PbPtTe (P213)
functional: r2SCAN+rVV10
K0: 97 GPa

VCr2Li3O6 (C2/m, monoclinic)
functional: r2SCAN+U
K0: 136 GPa

kesterite-type ZnAg2GeS4
functional: r2SCAN+rVV10
K0: 69 GPa

YAP (yttrium orthoaluminate)
functional: DFT-r2SCAN
K0: 210 GPa
lab value: bulk modulus = 192 GPa (isothermal equation of state from diffraction to 8.8 GPa)

LiBeAs (P4/nmm)
functional: DFT-r2SCAN
K0: 57 GPa

ZnPd7 (Fm-3m, cubic)
functional: DFT-r2SCAN
K0: 179 GPa

Sn4Se4I (I4/m, tetragonal)
functional: r2SCAN+rVV10
K0: 32 GPa

VCuSbO6 (Pc, monoclinic)
functional: r2SCAN+U
K0: 165 GPa

Cu2Y2O5 (Pnma, orthorhombic)
functional: r2SCAN+U
K0: 117 GPa

Ti5Ni3Li4O16 (Cm, monoclinic)
functional: r2SCAN+U
K0: 147 GPa

Sc4BiTe3 (I4/mmm, tetragonal)
functional: DFT-r2SCAN
K0: 66 GPa

Mg2Co3O8 (P-1)
functional: r2SCAN+U
K0: 169 GPa

GaZr4C3 (P6_3/mmc, hexagonal)
functional: DFT-r2SCAN
K0: 168 GPa

Zr4Sc5N10 (C2/m, monoclinic)
functional: DFT-r2SCAN
K0: 216 GPa

Na2LiMn(CO3)(PO4) (P1)
functional: r2SCAN+U
K0: 56 GPa

Nb2InO6 (C2/m, monoclinic)
functional: DFT-r2SCAN
K0: 84 GPa

Ga2MgY2 (P4/mbm, tetragonal)
functional: DFT-r2SCAN
K0: 67 GPa

Cu8As (I4/mmm)
functional: DFT-r2SCAN
K0: 150 GPa

TiNiSi-type AlPdY
functional: DFT-r2SCAN
K0: 103 GPa

Sc3Ni2Zn3 (Cmcm)
functional: DFT-r2SCAN
K0: 95 GPa

Ge2N3H (Cmc2_1, orthorhombic)
functional: DFT-r2SCAN
K0: 73 GPa

α-beryllium hydride (Ibam, orthorhombic)
functional: DFT-r2SCAN
K0: 27 GPa

Pb5Tl5Na (Cm, monoclinic)
functional: DFT-r2SCAN
K0: 33 GPa

MgLa2GeO6 (P2_1/c, monoclinic)
functional: DFT-PBEsol
K0: 150 GPa

Hg2Cd2TeSe3 (C2)
functional: r2SCAN+rVV10
K0: 50 GPa

Ag3Ge5P6 (I-43m)
functional: DFT-r2SCAN
K0: 73 GPa

Cu2SrLi2P2 (R-3m, rhombohedral)
functional: DFT-r2SCAN
K0: 65 GPa

Nb3C2 (C2/m, monoclinic)
functional: r2SCAN+rVV10
K0: 237 GPa

FeNa3O3 (P2_1/c, monoclinic)
functional: DFT-r2SCAN
K0: 67 GPa

InMg2CuSe4 (Pmn2_1, orthorhombic)
functional: DFT-r2SCAN
K0: 54 GPa

ordered Ag2Te0.5Se2.5 (I4/m, tetragonal)
functional: DFT-r2SCAN
K0: 68 GPa

Sn2Mo (P6_222, hexagonal)
functional: r2SCAN+rVV10
K0: 131 GPa